ordered InSe₀.₅S₀.₅ [R3m], freestanding sheet, layer count 3 | DFT (LDA) (remark: doubtful) | ionisation energy: 5.95 eV
In1 N3 Sc1 Y1 [Imm2], (100) surface, 8.4 Å thick film | DFT (r2SCAN) | surface energy per unit area: 2.44 J/m²
ordered Hf₀.₅Zr₀.₅In [P2₁/m], (010) surface, 10.2 Å thick film | DFT (LDA) | calculated energy band gap: 0.00 eV
Mg1 O4 Ti2 [Cmcm] | DFT (PBE) | atomic volume: 10.0 Å^3/atom
ordered Mg₀.₅Hg₀.₅S [R3m], (112̄0) surface, 8.1 Å thick film | WC | ionisation energy: 6.04 eV
NaCoF4 [Cmmm], (010) surface, 14.2 Å film | DFT (PBEsol) | mean distance to the closest neighbouring atom: 1.957 Å | geometric slab thickness excluding atomic radii: 13.39 Å | minimum interatomic distance: 1.816 Å
WSeTe [P-3m1], sheet, 4 layers | r²SCAN+D3(BJ) | CBM depth below vacuum: 3.40 eV
Cu1 Ti1 [P6̄m2], (112̄0) surface, 5.4 Å thick film | DFT (PBE) | surface energy per unit area: 1.52 J/m²
aluminium nitride (AlN) [P6̄m2] | r²SCAN+rVV10 | elastic constant C44: 38.73 GPa | ν_VRH: 0.290 [measured: AlN (P63mc): Poisson's ratio 0.25 (ceramic, 298 K)]
Al3 As2 Ga2 In1 P4 [P1], V_Al⁰ (site 3 of 3), 36-atom cell, μi = μi(pure element) | r²SCAN+D4 (remark: doubtful: it includes the strain energy of another functional's geometry) | energy of formation: 4.98 eV
Al1 O6 Sc1 Y2 [P6̄m2], (112̄0) surface, 5.3 Å thick film | LAK | ionisation energy: 5.13 eV
MgNiH3 [Pm-3m] | SCAN | density of states N(E) averaged over approximately EF ± 0.4 eV: 0.119 states/eV per atom
Hf2Nb3CN4 [Cm] | DFT (PBE) | density of states N(E) averaged over approximately EF ± 0.4 eV: 0.363 states/eV per atom
Ga1 O6 Sc3 [R3̄] | PW91 (remark: doubtful: it includes the strain energy of another functional's geometry) | ΔE_mix vs. R3̄ Sc₂O₃ and R3̄ Ga₂O₃: 18.14 meV/atom
Nb1 Pd1 S6 Ta1 [Cm] | SevenNet-l3i5 (machine-learned potential) (remark: doubtful: it includes the strain energy of another functional's geometry) | E_f: -0.79 eV atom⁻¹
simple cubic germanium [Pm3̄m], (001) surface, 13.5 Å thick film | DFT (r2SCAN) | work function: 4.49 eV [measured: Ge (diamond, Fd-3m): work function 4.7 eV ((001) face, UPS)]